Calculated properties

Cs3 Nb1 O8 [I-42m] | vdW-DF-cx | electron effective mass m* 1.86 mₑ
LiInTe2 [P3m1] | DFT (LDA) (remark: without LO-TO splitting) | highest-frequency Γ mode without LO–TO splitting 380 cm-1
Al2 O6 Pb1 Ti1 [I-42m] | DFT-PBE | ρ 6.475 g/cm^3 | average nearest-neighbor distance 1.986 Å | cell parameter a 5.309 Å | unit cell dimension c 7.372 Å | mean Pb-site bond distance (CN = 20) 2.906 Å
niobium-three-tin [Pm-3m], biaxially strained by -1.5% in the (111) plane | DFT-PBE | cell volume per atom 18 Å³ per atom [experimental value: unstrained Nb3Sn (Pm-3n): volume 18.42 Å³/atom (diffraction)]
Al1 O6 Ru1 Y2 [Fm-3m] | DFT-PBEsol | electronic density of states near the Fermi level (within about 0.2 eV) 0.386 states/eV per atom | maximum site-projected spin moment 0.002 μ_B
ordered TaW0.5Mo0.5P2 [Pmm2] | DFT-r2SCAN | maximum first-shell Mo–neighbour separation r_max 2.467 Å
ScGaAl2O6 [Cm] | SevenNet-0+D3(BJ) (machine-learned potential) | cell volume per atom 10 Å³ per atom
ordered In0.5Ga0.5P [P-4m2] | DFT (LDA) | calculated min. direct gap 0.906 eV [experimental value: In0.5Ga0.5P (alloy, F-43m): band gap 1.9 eV (295 K)]